Calculated properties

crystal, symmetry, functional, average volume per atom [A^3/atom], lab value
CuAuBe₂, P4/mmm, r2SCAN, 11.2, -
Li₃AgH, P4/mmm, r2SCAN, 13.3, -
Li₂HCl, R-3m, r2SCAN, 13.2, -
MgBeSi, P6₃/mmc, r2SCAN, 15.5, -
Rh₄Ir₃P₄, P-6m2, r2SCAN, 13.6, -
In₃AsSe₃, Cm, r2SCAN+rVV10, 28.5, -
AgB₂ (silver diboride), P-6m2, PBEsol, 11.2, -
Au₂XeSe, P4/nmm, r2SCAN+D4, 37.0, -
Pd₂Si (palladium silicide), P-62m, r2SCAN, 14.1, volume = 13.94 Å³/atom (diffraction)
Ba3Pd2, R3m, r2SCAN, 41.4, -
skutterudite CeFe₄As₁₂, -, r2SCAN, 16.6, -
KBe₄As₃, P4/mmm, r2SCAN, 17.4, -